{"formula": "orthorhombic nickel(II) sulfate", "sg": "Pnma", "experimental value": "NiSO4 (Cmcm): volume = 10.68 Å³/atom (diffraction)", "xc": "r2SCAN+U", "V/N [Å³ per atom]": 11.0}
{"formula": "Ba2Y2Zn8O13", "sg": "Cm", "xc": "r2SCAN", "ΔEf [eV atom⁻¹]": -2.24}
{"formula": "tetragonal Ca2CdZnS4(102) surface", "sg": "I-42m", "xc": "r2SCAN", "surface energy per unit area [J/m^2]": 0.48}
{"formula": "B3 beryllium sulfide", "xc": "PBEsol, with HSE06's band energies", "relative contribution of acoustic modes to the resistivity of holes, to the nearest 5% [%]": 25, "momentum relaxation time τm for holes [fs]": 60, "magnitude of the thermoelectric power α for hole doping of 10¹⁸ cm⁻³ within that model [μV K⁻¹]": 490, "hole DOS effective mass from the HSE06 band structure [mₑ]": 1.37, "hole weighted mobility μw (mobility × DOS mass^(3/2)) [cm²/Vs]": 220}
{"formula": "monoclinic ZnSiAsP", "sg": "Cc", "xc": "HSE06", "calculated Eg [eV]": 1.81}
{"formula": "tetragonal Tb4Se5", "sg": "I4/m", "xc": "r2SCAN+rVV10", "calculated density [g cm⁻³]": 7.32, "energy above the convex hull of competing phases [meV per atom]": 7, "density of states at the Fermi energy [per eV per atom]": 0.32}
{"formula": "monoclinic CuGe2As3", "sg": "Cc", "xc": "r2SCAN+rVV10", "calculated Eg [eV]": 0.00}
{"formula": "tetragonal SrRh2P2(105) surface", "sg": "I4/mmm", "xc": "r2SCAN", "surface energy per unit area [J/m^2]": 0.82}